vdW-DF2 predicts that Ca4GdO(BO3)3 (Cm) has a single-crystal elastic constant C33 of 154 GPa, a single-crystal elastic constant C44 of 30.3 GPa and a single-crystal elastic constant C66 of 51.0 GPa. r2SCANh predicts that tetragonal BaMn2P2 (I4/mmm) has a lattice parameter a of 4.082 Å and a unit cell dimension c of 13.163 Å. Experimentally, BaMn2P2 (I4/mmm) has a = 4.038, c = 13.065 Å (ThCr2Si2-type tetragonal, 300 K, powder XRD). RPBE predicts that monoclinic Li2ZnSnSe4 (Pc) has a theoretical bandgap of 1.59 eV. Experimentally, Li2ZnSnSe4 (Pc) has a band gap of 1.87 eV (monoclinic). rVV10 predicts that monoclinic RbInS2 (C2/c) has a lattice parameter a of 11.192 Å, a lattice parameter b of 11.192 Å, a unit cell dimension c of 15.674 Å and a β of 100.29 °. Experimentally, it has a = 11.065, b = 11.064, c = 15.58 Å (single crystal, 153 K, single-crystal X-ray diffraction, on the paper's own axes). B3LYP predicts that alunite (KAl3(SO4)2(OH)6) has a bulk elastic modulus of 53 GPa. r2SCAN+D4, Reuss's bound, as under hydrostatic pressure predicts that calcite-type manganese carbonate has a bulk elastic modulus of 107 GPa. As measured, it has a bulk modulus of 114 GPa (rhodochrosite, 300 K). HSE predicts that scheelite YLF has an orientation-averaged shear modulus G of 35.5 GPa, a polycrystalline Young's modulus E of 93.5 GPa, an effective isotropic Poisson ratio of 0.316, a single-crystal elastic constant C11 of 125 GPa, a single-crystal elastic constant C12 of 53.9 GPa and a single-crystal elastic constant C13 of 61.5 GPa. As measured, it has a shear modulus of 32 GPa, a Young's modulus of 76 GPa (laser rod material), a Poisson's ratio of 0.33 (laser rod material), a C11 of 121 GPa (tetragonal, single crystal, 298 K), a C12 of 60.9 GPa (tetragonal, single crystal, 298 K) and a C13 of 52.6 GPa (ultrasonic). optB86b-vdW predicts that α-KHF2 (I4/mcm) has a theoretical E_g (direct) of 7.24 eV. HSE06+D3 gives cubic perovskite calcium titanate a cell volume per atom of 11.1 Å³ per atom. Measurements on CaTiO3 (Pnma) find a volume of 11.17 Å³/atom (298 K, diffraction). revTPSS gives orthorhombic Cs2Hg3S4 (Ibam) a cell volume per atom of 29.9 Å³ per atom. As measured, it has a volume of 29.19 Å³/atom (293 K, diffraction). RPBE gives monoclinic zinc tungstate (remark: it relaxed far from the starting structure) a theoretical E_g (direct) of 3.59 eV. revTPSS predicts that pyrite-type ruthenium disulfide (Pa-3) has a cell volume per atom of 14.8 Å³ per atom. As measured, RuS2 (Pa-3) has a volume of 14.72 Å³/atom (diffraction). vdW-DF3-opt2 predicts that wurtzite GaN (P63mc) has a cell volume per atom of 11.6 Å³ per atom. As measured, GaN (P63mc) has a volume of 11.52 Å³/atom (diffraction). r2SCANh gives tetragonal barium tungstate (geometry optimized with r2SCAN) a theoretical bandgap of 6.11 eV. r2SCANh predicts that tetragonal potassium borohydride (P4_2/nmc) has a cell volume per atom of 11.9 Å³ per atom. In experiments on KBH4 (P42/nmc), the volume is 12.01 Å³/atom (diffraction). PBE0 gives alpha-samarium (R-3m) a cell volume per atom of 35.5 Å³ per atom. In the lab, it shows a volume of 33.12 Å³/atom (diffraction). CAM-B3LYP predicts that orthorhombic perovskite strontium hafnate (Pnma) (geometry optimized with r2SCAN) has a theoretical E_g (direct) of 9.03 eV. In the lab, SrHfO3 (Pnma) shows a band gap of 6.1 eV (film, spectroscopic ellipsometry). GGA-PBEsol predicts that B33 ZrNi has an enthalpy of formation of -0.48 eV per atom. Experiment gives it a formation enthalpy of -101 kJ/mol, or -0.523 eV per atom (give or take 0.016, by direct synthesis calorimetry). OFR2 predicts that monoclinic zinc diarsenide (P2_1/c) has an enthalpy of formation of -0.18 eV per atom. Experimentally, it has a formation enthalpy of -7.6 kcal/mol (298 K). r2SCANh predicts that orthorhombic Ba8Sn4S15 (Pca2_1) (based on the r²SCAN-rVV10 crystal structure) has a theoretical bandgap of 2.90 eV. Measurements on it find a band gap of 2.31 eV (orthorhombic). HSE06+D3 predicts that cubic CePt2 (Fd-3m) has a cell volume per atom of 18.6 Å³ per atom. r2SCANh gives SrAl2O4 (P21) a theoretical bandgap of 5.79 eV. As measured, SrAl2O4 (P21) has a band gap of 6.5 eV. revPBE predicts that diamond cubic Si (Fd-3m) (remark: of the electrons alone, at long wavelengths) has a refr. index of 3.58 and a n_max − n_min of 0.000. Experimentally, it has a refractive index of 3.42 (infrared). GGA-PBEsol gives orthorhombic lithium copper vanadate a cell volume per atom of 10.1 Å³ per atom. Experimentally, it has a volume of 10.26 Å³/atom (diffraction). SCAN predicts that cubic Laves phase LaAl2 (Fd-3m) has a lattice parameter a of 8.112 Å. As measured, it has a = 8.14 Å (C15). PBE+D3, Reuss's bound, as under hydrostatic pressure predicts that TiOCl (Pmmn) has a bulk elastic modulus of 28 GPa. Experiment gives TiOCl (Pmmn) a bulk modulus of 31 GPa (orthorhombic layered oxyhalide, ambient-pressure phase, 300 K, synchrotron x-ray powder diffraction). r2SCAN-L predicts that L12 FePd3 has a cell volume per atom of 14.7 Å³ per atom. SCAN gives ZnB12O14(OH)10 (P21/c) a lattice parameter a of 11.457 Å, a lattice parameter b of 8.549 Å, a unit cell dimension c of 8.639 Å and a β of 102.31 °. rVV10 gives triclinic NaYbP2S6 (P-1) a cell volume per atom of 22.6 Å³ per atom. OFR2 predicts that monoclinic Ga4SnS7 (Pc) has a theoretical bandgap of 2.43 eV. When it is measured, the band gap is 3.1 eV. B3LYP predicts that spinel-type potassium tetracyanocadmate has a single-crystal elastic constant C33 of 20.9 GPa, a single-crystal elastic constant C44 of 3.3 GPa and a single-crystal elastic constant C66 of 3.3 GPa. HSE gives orthorhombic barium orthosilicate (Pnma) (geometry optimized with r2SCAN) a theoretical bandgap of 6.42 eV.